At the GW (G0W0 from PBE) level, the barium selenide BaSe in Fm-3m (at the lattice parameters of PbSe) shows a computed min. direct gap of 2.600 eV. When unstrained BaSe (NaCl type, Fm-3m) is measured, the smallest direct gap is 3.66 eV (single crystal, 2 K, direct gap at X point).
According to rSCAN, O3-NaO$_2$V (remark: not the ground state) has a maximum local spin moment of 1.844 Bohr magnetons. In the lab, NaO2V (C2/m) shows an ordered moment of 0.98 μB (powder, for V).
At the SevenNet-l3i5 (machine-learned potential) level, the niobium zirconium oxide NbZr$_3$O$_8$ in Pmm2 shows a modulus of rigidity (Hill average) of 40.62 GPa and a Young's modulus E in the Hill approximation of 111.9 GPa.
According to PET-OMAD-S (machine-learned potential), the lithium silver indium selenide LiAgIn$_2$Se$_4$ in I-4 has an elastic tensor component C$_{44}$ of 20.02 GPa.
At the DFT (r2SCAN) level, the Lu-Pt-Sn compound LuPtSn in P-62m (+2% biaxial strain parallel to (0001)) shows a density of states within about 0.2 eV of the Fermi energy of 0.324 states/eV per atom, an energy relative to the unstrained structure of 7.883 meV/atom and a mean in-plane stress σ$_∥$ (positive = tensile) of 2.072 GPa.
At the LDA+U level, the tungsten vanadium oxide WVO$_4$ in Cmmm shows a density of states within about 0.2 eV of the Fermi energy of 0.229 states/eV per atom, a spin polarization near the Fermi level of 47.09 % and a maximum local spin moment of 1.829 Bohr magnetons.
According to DFT (r2SCAN), the W-Co compound W$_7$Co in C2/m (remark: not the ground state) has a mean bond length between the Co site and its 8 nearest neighbours of 2.722 Å.
According to DFT-PBEsol, the Fe-Pd-Ni compound FePdNi$_2$ in Pmm2 has a magnetization M of 1.15 μB/atom.